Computed values

crystal & space group & case & experiment & method & remark & result \\
\hline
CoCuIrSn & F-43m & - & - & GGA-PBEsol & - & volume 13.8 A^3/atom \\
ordered Cs$_{0.5}$K$_{0.25}$Rb$_{0.25}$Mg$_{0.5}$Cd$_{0.5}$Sb & Fmm2 & - & - & PBEsol+D3(BJ) & doubtful: the gap is so narrow that the bands may be inverted & average electron effective mass 0.12 m0 \\
Co$_3$Rh & P-6m2 & - & - & LDA & doubtful: it includes the strain energy of another functional's geometry & enthalpy of formation 0.08 eV/atom \\
cubic Na$_3$SbSe$_4$ & - & - & volume = 26.38 Å³/atom (diffraction) & PBEsol+D3(BJ) & - & volume 23.4 A^3/atom \\
CoFe$_3$Ta$_4$ & P4/mmm & - & - & r²SCAN+rVV10 & - & enthalpy of formation -0.09 eV/atom \\
AlCCuFe$_2$ & P4/mmm & - & - & LDA & - & magnetic moment 0.16 Bohr magnetons per atom \\
Sc2In2Al3N7 & Cm & -2.4% uniaxial strain along [010] & - & GGA-PBEsol & - & theoretical band-gap energy 1.80 eV \\
NbPt$_2$ & Immm & - & - & MACE-MPA-0 (machine-learned potential) & - & Hill shear modulus 100.1 GPa; E$_{Hill}$ 264.3 GPa; Poisson's ratio (Voigt–Reuss–Hill average) 0.321; longitudinal sound speed in the polycrystalline material 4.805 km s⁻¹; S-wave velocity of the polycrystalline material 2.469 km s⁻¹; Θ$_D$ (elastic) 324.8 K \\
CoCr$_4$IrSi$_2$ & P-4m2 & - & - & PBEsol+DMFT & - & largest long-lived d-shell local moment in the paramagnetic state 1.267 μ_B; maximum instantaneous local moment of a d shell 2.319 μ_B; quasiparticle mass enhancement 2.143 \\
C$_4$H$_8$N$_{10}$O$_8$ & P-1 & - & - & rVV10 & - & lowest zone-center optical phonon frequency (negative if imaginary) 49.56 cm-1 \\
FeGaIn & Pmmm & alternating spin-up and spin-down (100) planes & - & GGA-PBEsol & - & volume 16.7 A^3/atom \\
MgNiO$_2$ & Pmmm & - & - & GGA-PBEsol & - & incompressibility 189 GPa \\
C$_{10}$F$_4$N$_4$S$_4$ & P2$_1$/c & - & - & r²SCAN+D3(BJ) & - & enthalpy of formation -0.22 eV/atom \\
AgCu$_3$Pb$_2$Te$_6$ & P1 & under uniaxial strain of -1.5% in the [001] direction & - & LDA & - & electronic density of states near the Fermi level (within about 0.4 eV) 0.520 states/eV per atom \\
LaSeTeTl & P-6m2 & - & - & GGA-PBEsol & - & lowest zone-center optical phonon frequency (negative if imaginary) 31.65 cm-1 \\
Cl$_2$Yb & Pnnm & - & Cl2Yb (Pbca): volume = 25.61 Å³/atom (diffraction) & r²SCAN+D4 & - & volume 26.2 A^3/atom \\
ordered Si$_{0.5}$Ge$_{0.4}$Sn$_{0.1}$ & Imm2 & under uniaxial strain of +1.2% in the [001] direction & - & GGA-PBEsol & - & strain energy 0.933 meV per atom; tension-positive uniaxial stress 1.180 GPa \\
MoRu$_4$Ti$_5$ & P4/mmm & - & - & BEEF-vdW & - & theoretical band-gap energy 0.00 eV \\
ordered Ta$_{2.5}$Nb$_{0.5}$Si$_2$ & P4/m & - & - & LDA & - & electronic density of states near the Fermi level (within about 0.2 eV) 0.607 states/eV per atom \\
4H-Ag & P63/mmc & +2% uniaxial strain along [11-20] & unstrained Ag (P63/mmc): a = 2.886, c = 10 Å (diffraction); unstrained Ag (cubic close-packed, Fm-3m): density = 10.5 g/cm³ & r²SCAN & - & unit-cell edge length a 2.879 angstrom; cell parameter along the c axis 9.538 angstrom; ρ 10.30 g cm⁻³; mean nearest-neighbour distance 2.879 angstrom; shortest Ag–neighbor distance in the first coordination shell 2.879 angstrom; d$_{max}$ from Ag to its first coordination shell 2.949 angstrom \\
AlCTi$_2$ MAX phase & - & under uniaxial strain of +1% in the [0001] direction & - & GGA-PBEsol & - & electronic density of states near the Fermi level (within about 0.2 eV) 0.341 states/eV per atom; strain energy 1.136 meV per atom; tension-positive uniaxial stress 2.601 GPa \\
SSe$_2$Sn$_3$Te$_3$ & P3m1 & - & - & r²SCAN+rVV10 & - & enthalpy of formation -0.26 eV/atom \\
La$_4$O$_{12}$Ti$_3$ & R-3 & under 3 GPa pressure & La4O12Ti3 (R-3) at ambient pressure: volume = 12.33 Å³/atom (diffraction) & HSE & - & volume 12.0 A^3/atom \\
Br$_4$HgPbTl$_2$ & C2/m & - & - & SevenNet-l3i5 (machine-learned potential) & doubtful: it relaxed to a cell whose proportions differ from the given one's by over 8% & enthalpy of formation -0.82 eV/atom \\
O$_6$Sr$_3$W & C2/m & - & - & r²SCAN & - & onset of the high-absorption region (α ≥ 10/μm) 4.012 eV; reflectance (589 nm) 13.38 %; 589 nm refractive index 2.154; 589 nm extinction coefficient 0.000; 193 nm refractive index 1.579; 193 nm extinction coefficient 0.612 \\
Al$_2$FeRh$_3$ & P4/mmm & - & - & vdW-DF-cx+SOC & - & electronic density of states near the Fermi level (within about 0.2 eV) 0.519 states/eV per atom; maximum site-projected spin moment 3.089 μ_B; largest single-atom μ$_{orb}$ (magnitude) 0.050 μ_B \\
LiMnNaS$_2$ & Cm & - & - & PET-OMat-S (machine-learned potential) & - & incompressibility 37 GPa \\
PbHfS3 & Pnma & - & volume = 23.40 Å³/atom (diffraction) & r²SCAN & - & volume 23.0 A^3/atom \\
C$_{14}$H$_{14}$PtO$_{16}$ & P-1 & - & - & OFR2 & - & average electron effective mass 1.85 m0 \\
ordered Ga$_{0.625}$Al$_{0.375}$Se$_{0.875}$S$_{0.125}$ & P3m1 & under 1 GPa pressure & - & DSH & - & theoretical E$_g$^dir 2.200 eV \\
Mg$_2$Pb$_5$Se$_2$Te$_5$ & R3m & - & - & r²SCAN & - & theoretical band-gap energy 0.77 eV \\
Ag$_2$AuIn$_6$Pd & P2 & - & - & MACE-MPA-0 (machine-learned potential) & - & lowest zone-center optical phonon frequency (negative if imaginary) 25.99 cm-1 \\